Calculated properties

formula & symmetry & functional & volume [Å^3/atom] & expt. \\
\hline
double perovskite LiLa₂RuO₆ & - & DFT-r2SCAN & 12 & volume = 12.20 Å³/atom (diffraction) \\
NaTi₄Te₈ & R-3m & r²SCAN+rVV10 & 30 & - \\
CaLaPt₈B₂ & P6/mmm & DFT-r2SCAN & 16 & - \\
Na₂PdH₄ & I4/mmm & r²SCANh & 13 & - \\